Calculated properties

At the PBEsol level, the (001) surface of VNiGe (Pnma) (3.5 Å film) shows a calculated VBM–CBM gap of 0.00 eV. At the PBEsol level, a neutral vacant Zr site (site 2 of 2) in zirconium oxide (C2/m) (36-atom simulation cell, O-rich chemical potentials) (remark: doubtful: two programs disagree under PBEsol) shows a formation energy of 6.86 eV. Experiment gives ScNbO4 (P2/c) an optical gap of 4.8 eV (from a fit with excitons, not a Tauc plot, at room temperature, by diffuse reflectance, on a powder). At the HSE06 level, O-site P (next to 1 Nb and 2 Sc) in wolframite-type scandium orthoniobate (on 1 of 16 sublattice sites) (remark: doubtful) shows a calculated maximum gap around the Fermi energy of 1.360 eV. At the LDA level, CoCu₃In₆ (P3m1) shows a D(E) averaged from about 0.4 eV below to about 0.4 eV above EF of 0.330 states/eV per atom. At the HSE06 level, caesium hexafluorotitanate (Fm3̄m) shows a calculated VBM–CBM gap of 7.43 eV. According to HSE06, a neutral vacant K site in AsK₂Li (Cmcm) (32-atom supercell, elemental reference states) (remark: doubtful: it includes the strain energy of another functional's geometry) has a formation energy of 1.57 eV. In the lab, CsMnBr3 (P63/mmc) shows an ordered moment of 3.5 μB (CsNiCl3 type, for Mn, 4.5 K). According to SOGGA, cesium manganese tribromide (P6₃/mmc) (remark: not the ground state) has a maximum spin magnetic moment on a single atom of 4.366 μ_B. According to HSE06, Al-site Cd (next to 5 Al, 8 Cu and 1 Zr) in Al₅Cu₇Zr (Cm) (on 1 of 10 sublattice sites) has an energy of substitution of 0.94 eV.